Simulation summary

Within LDA, Sr₂RuTaO₆ (space group P4/mmm) (+0.75% uniaxial strain along [110]) is found to have a DOS within ~0.2 eV of E_F of 0.359 states/eV per atom, a spin polarization P close to the Fermi level of -12.36 % and a largest atomic spin magnetic moment of 0.572 μ_B.
Within PBE+D3(BJ), Hf₂ZrSnS₈ (space group P2/m) (+2.4% biaxial strain in the (001) plane) is found to have a unit-cell edge length a of 6.456 Å, a cell parameter along the b axis of 3.709 Å, a c lattice constant of 11.38 Å, a density of 5.018 g/cm³, a mean distance to the closest neighbouring atom of 2.567 Å and a minimum first-shell coordination distance d_min of Hf of 2.563 Å.
Within r2SCAN, L12 TiPt₃ (space group Pm-3m) is found to have a unit-cell edge length a of 3.925 Å, a density of 17.39 g/cm³, a mean distance to the closest neighbouring atom of 2.775 Å, a minimum first-shell coordination distance d_min of Ti of 2.775 Å and a largest Ti–ligand distance in the first coordination shell of 2.775 Å. Measurements on it find a = 3.898 Å (L1_2, 298 K).
HfMoSi₂C₄ (space group P3m1) (-3% biaxial strain in the (0001) plane) was studied in PET-OMat-S (machine-learned potential), where its cell volume per atom equals 11.9 Å3/atom.
Within LDA, CoVS₄ (space group Cmmm) is found to have a cell volume per atom of 15.3 Å3/atom.
InAlO₃ (space group R3c) was studied in PBE, where its modulus of rigidity (Hill average) equals 94.09 GPa, its E_VRH equals 237.8 GPa, its elastic modulus C11 equals 350.9 GPa, its elastic modulus C12 equals 143.4 GPa and its elastic modulus C13 equals 81.40 GPa.
Within r2SCAN, PtNi3Ge2Si2 (space group Pm) (+3.6% biaxial strain in the (100) plane) is found to have a DOS within ~0.2 eV of E_F of 0.350 states/eV per atom.
GaVCGe (space group R3m) was studied in PBE, where its DOS within ~0.2 eV of E_F equals 0.621 states/eV per atom and its average electron speed at the Fermi level equals 4.056 10⁵ m/s.
Al₃AsSb₂ (space group P3m1) was studied in PET-OMat-S (machine-learned potential) (remark: without LO-TO splitting), where its highest Γ-point phonon frequency equals 351 cm-1.
Within r2SCAN, Ba2H3NS6 (space group P-62m) (remark: without LO-TO splitting) is found to have a highest Γ-point phonon frequency of 2637 cm-1.
HfZrFe₂Si₂ (space group P-62m) was studied in PBE, where its density equals 8.191 g/cm³, its mean distance to the closest neighbouring atom equals 2.510 Å, its unit-cell edge length a equals 6.543 Å, its c lattice constant equals 7.177 Å and its average Fe-site bond length (4 nearest neighbors) equals 2.463 Å.
Within PBE, Hg₂Zn₃SeTe₄ (space group Imm2) (+3% biaxial strain in the (001) plane, other dimensions held) is found to have a calculated band gap of 0.00 eV.
Co₂SiO₄ (space group Fd-3m) (+1% uniaxial strain along [001]) was studied in MACE-MPA-0 (machine-learned potential), where its total energy per atom referenced to zero strain equals 0.486 meV/atom and its uniaxial normal stress (compression negative) equals 1.546 GPa.
Ga₃AlN₃Sb (space group P3m1) (+1% biaxial strain in the (0001) plane) was studied in LDA (remark: doubtful), where its DOS within ~0.2 eV of E_F equals 0.128 states/eV per atom.
cinnabar-phase CdTe was studied in r2SCAN0 (remark: doubtful: the step to a band edge, which was taken from another method's bands, may not hold here), where its calculated band gap equals 1.75 eV. Experimentally, CdTe (F-43m) has a band gap of 1.4 eV (p-type electrode).
Within PBE, TiO₂-II (+0.8% uniaxial strain along [001]) is found to have a lowest Γ-point phonon frequency excluding acoustic modes (imaginary reported as negative) of 129.1 cm-1.
NaCl-type CsI (+1.5% biaxial strain in the (001) plane) was studied in PBE+D3(BJ)+SOC, where its CBM effective mass equals 0.33 m₀. Measurements on unstrained CsI (CsCl type, Pm-3m) find an electron mass of 0.42 m_e (band mass, not polaron mass).
Al₂O₃ (space group R-3) was studied in r2SCAN+D3(BJ), where its elastic modulus C33 equals 374.6 GPa, its elastic modulus C44 equals 104.7 GPa, its VRH Poisson's ratio equals 0.226, its isotropic aggregate V_P equals 10.31 km/s, its S-wave velocity of the polycrystalline material equals 6.137 km/s and its θ_D from elastic constants equals 978.3 K. In the lab, Al2O3 (R-3c) shows a transverse speed of sound of 6.373 km/s (polycrystal, Lucalox). In the lab, Al2O3 (corundum, R-3c) shows a longitudinal speed of sound of 10.83 km/s (298 K, isotropic average from elastic moduli). In the lab, Al2O3 (phase not stated) shows a Debye temperature of 923 K (approximate). In the lab, Al2O3 (α, R-3c) shows a Poisson's ratio of 0.23.
YP₂ (space group P6/mmm) was studied in LAK, where its DOS within ~0.2 eV of E_F equals 0.355 states/eV per atom and its average electron speed at the Fermi level equals 9.768 10⁵ m/s.
antifluorite K₂S was studied in r2SCAN, where its cell volume per atom equals 33.8 Å3/atom. When it is measured, the volume is 33.65 Å³/atom (diffraction).
Hf₂Zr₂N₃ (space group R3m) (-0.8% biaxial strain in the (0001) plane) was studied in PET-OMat-S (machine-learned potential), where its total energy per atom referenced to zero strain equals 2.298 meV/atom and its mean in-plane stress (negative in compression) equals -3.466 GPa.
Within HSE06@PBE, HfZrSi₂O₈ (space group I-4) is found to have a calculated band gap of 6.39 eV.
Within GFN1-xTB (tight binding), Si₄Ge₃C (space group P-43m) (-3% biaxial strain in the (001) plane) is found to have a cell volume per atom of 18.9 Å3/atom.
Within PBE, Y₃AlO₆ (space group R3) (remark: doubtful) is found to have a harmonic average of the effective mass of holes over crystal directions of 2.182 m₀.